Pd (palladium) / DFT-r2SCAN / {001} Wulff area fraction 13.8 %
AsCuGeS [R3m] / the study of doping limits (r2SCAN+rVV10, against HSE06's band edges) / n-type doping limit (E_CBM − E_F) -0.40 eV / VBM-referenced Fermi energy at the hole-doping limit -0.79 eV
InSeTl [P31m] / r2SCAN+rVV10 / bulk elastic modulus 26 GPa
C2SiV3 [P63/mmc], Co interstitial defect / DFT-r2SCAN / binding energy of a single interstitial Co atom -0.84 eV / relaxation volume of one Co interstitial 9.8 Å³ / total magnetic moment of the cell with one extra Co atom relative to the pristine cell 1.4 μB
HfOS (hafnium oxysulfide) [P4/nmm], neutral vacant Hf site, Hf-rich / DFT-r2SCAN / formation energy E_f 9.42 eV
Au4Cr [I4/m], (301) slab / DFT-r2SCAN / vacuum work function 4.69 eV
MgMoN2 [P63/mmc] / DFT-HSE06 / calculated E_g^dir 2.38 eV / calculated E_g^SOC 1.24 eV
B4Ir4La [P42/n], (100) slab / RPBE (remark: on (100), nearest to Ir) / activation barrier E_a for dissociating gaseous H2 on the surface, calculated with the RPBE functional 0.25 eV / RPBE energy of the H2 dissociation transition state relative to the gas-phase molecule and clean surface 0.25 eV
O6Si2Ti [C2] / DFT-r2SCAN / ε_∞ (r2SCAN) 2.77
GdZn2 [Imma], (011) slab / DFT-r2SCAN / E_surf 0.98 J m-2
SrHgSiS4 [Ama2] / an estimate of Ce³⁺'s light (r2SCAN+U ΔSCF and a learned potential's force constants, scaled to measurement) / estimated E_em (Ce³⁺, 5d→4f) 3.03 eV
B6O12SeZn4 [I-43m], (110) slab / HSE06, as a correction to r2SCAN+rVV10 (remark: a learned potential puts a cut that couldn't be used 0.18 J/m² lower) / HSE06-calculated ionization energy (IE) 8.49 eV / electron affinity χ of the lowest-energy surface calculated with HSE06 2.24 eV
Nb2S4Se2W [Cm] / r2SCAN+D4 / exfoliation energy normalised by in-plane area 20.6 meV Å⁻² / exfoliation energy without dispersion correction 5.61 meV Å⁻²
CaO8Si3Zn [P-1] / DFT-HSE06 / net magnetic moment μ 0.00 μB/atom
Sr2Cu3O5 [Cmmm], (100) surface, slab: large / DFT-r2SCAN / adsorption energy E_ads of H at the r2SCAN level -1.355 eV
chalcopyrite ZnSnAs2 [I-42d], (103) surface / r2SCAN+rVV10 / E_surf 0.89 J m-2
LiTiPtAl [F-43m] / r2SCAN+rVV10 / net magnetic moment μ 0.00 μB/atom
Cu2GeTe3 (copper germanium telluride) [Imm2], neutral vacant Te site, Te-rich / r2SCAN+rVV10 / formation energy E_f 1.54 eV
BiBr4O4Pr3 [Pmm2] / DFT-HSE06 (remark: 4f levels left out) / calculated E_g^dir 4.71 eV / calculated E_g^SOC 3.98 eV
GeNi8Si7 [P-1], O interstitial defect / DFT-r2SCAN / binding energy of a single interstitial O atom 0.25 eV / relaxation volume of one O interstitial 12.7 Å³ / total magnetic moment of the cell with one extra O atom relative to the pristine cell 0.00 μB
Li2CaSiO4 (lithium calcium silicate) [I-42m], gap: G0W0 / the Bethe-Salpeter equation (on r2SCAN's bands) / lowest singlet exciton binding energy from the Bethe–Salpeter equation 1.127 eV / energy of the first bright exciton relative to the lowest singlet exciton 124 meV / energy difference ΔE between the first non-dark singlet state and the lowest singlet state 124 meV / total oscillator strength of the lowest bright exciton 1.00 per nm³ / f_osc (first bright exciton, optimal polarization) 1.5 per nm³ / energy of the lowest singlet exciton relative to the lowest triplet 271.5 meV
AgHg2InTe4 [I-42m] / DFT-r2SCAN / volumetric mass density 6.77 g cm⁻³ / energy relative to competing phases 0 meV atom⁻¹ / cohesive energy 2.20 eV/atom
Ca2AlVO5 [Ima2], neutral O vacancy, O-rich / DFT-r2SCAN / formation energy E_f 6.10 eV
AsSn2Te4 [C2/m] / r2SCAN+rVV10 / volume per atom 31.1 A^3/atom
ReSiTa [P-62m] / DFT-r2SCAN / volume per atom 14.7 A^3/atom
Zn2TiO4 (zinc orthotitanate) [Imma] / DFT-r2SCAN / elastic shear modulus 65 GPa / elastic modulus (E) 174 GPa
RbNaO [P4/nmm] / r2SCAN+rVV10 / bulk elastic modulus 43 GPa
InO6Y3 [Ia-3] / r2SCAN+rVV10 / formation enthalpy -3.39 eV/atom
Ge2O7Ta2 [Cmc21] / DFT-HSE06 / volume per atom 13.3 A^3/atom
willemite-type zinc germanate / r2SCANh / volume per atom 13.2 A^3/atom; vs experiment: volume 13.41 Å³/atom (diffraction)
B2 MnNi [Pm-3m], (111) surface / DFT-r2SCAN / E_surf 2.27 J m-2
P3SmZn3 [P63/mmc] / HSE06 with spin-orbit coupling where it matters, averaged at 300 K, over all directions (remark: without spin-orbit coupling) / average hole effective mass (HSE06) 0.43 mₑ